Formula	Space group	System	Method	Remark	Result	lab value
Sr3Pm3TlSnN2	R-3m	-	r2SCAN+rVV10	4f levels left out	calculated band gap 0.0 eV	-
TiW₃Si₂	C2/c	compare: mixture	BEEF-vdW against the same mixture relaxed again	-	energy in BEEF-vdW above the mixture of its competing phases 24 meV per atom	-
GdPtSb	F4̄3m	-	r2SCAN meta-GGA	-	volume 24 Å³/atom	-
Ag₄WO₅	P42₁2	-	r2SCAN meta-GGA	-	bulk modulus 69 GPa	-
RhNbO4	P-421m	-	r2SCAN meta-GGA	-	density 6.43 g/cm³; cohesive energy 5.93 eV/atom	-
P8Se3S17	C2	-	r2SCAN meta-GGA	-	bulk modulus 11 GPa	-
CsBaSi2NH6F22	P1	-	r2SCAN meta-GGA	-	volume 14 Å³/atom	-
ScTaO3(SO4)	C2/c	-	r2SCAN+rVV10	-	volume 12 Å³/atom	-
KTlBiF₆	P2₁/c	-	r2SCAN meta-GGA	-	bulk modulus 33 GPa	-
TiTeF₈	Pca2₁	-	r2SCAN+rVV10	-	formation energy -3.0 eV/atom	-
α-Cr₂O₃	-	-	DFT (PBEsol)	-	shear modulus 96.9 GPa; Young's modulus 253 GPa	shear modulus = 129 GPa, Young's modulus = 314 GPa (experimental value quoted through Pina et al.)
Ni3CoO4	R-3m	(101) surface	r2SCAN meta-GGA	-	surface energy 1.1 J/m2	-
LaBi₃O₆	Ia3̄	-	r2SCAN+rVV10	-	density 8.28 g/cm³; energy above competing phases 108 meV/atom; cohesive energy 4.77 eV/atom	-
Ga₈PbAs₆Te	F4̄3m	-	r2SCAN meta-GGA	-	calculated band gap 0.0 eV	-
Cs2Ca5ClF11	Cmmm	-	r2SCAN meta-GGA	-	volume 17 Å³/atom	-
Fe₂Nb₄O₁₃	C2/m	-	HSE06 hybrid DFT	-	calculated least direct gap 4.00 eV; density 4.58 g/cm³; energy above competing phases 45 meV/atom	-
VO	Pmmn	-	r2SCAN+rVV10	-	volume 10 Å³/atom	VO (Fm-3m): volume = 8.57 Å³/atom (diffraction)
ZrC2N4	P21/c	-	r2SCAN+rVV10	-	formation energy -0.7 eV/atom	-
Zr₃N	P3̄1m	(21̄1̄2) facet	r2SCAN meta-GGA	-	work function 3.1 eV	-
Mg₃ScN₃	I4₁32	-	r2SCAN meta-GGA	-	magnetic moment 0.0 μB/atom	-
MgTe	Cmc2₁	-	r2SCAN+rVV10	-	bulk modulus 37 GPa	-
Ni₂Au	Fd3̄m	-	r2SCAN meta-GGA	-	volume 13 Å³/atom	-
AlSbO₄	P4̄2₁m	-	r2SCAN+rVV10	-	shear modulus 132 GPa; Young's modulus 332 GPa	-
Y3ScP4	R-3m	-	r2SCAN meta-GGA	-	formation energy -1.8 eV/atom	-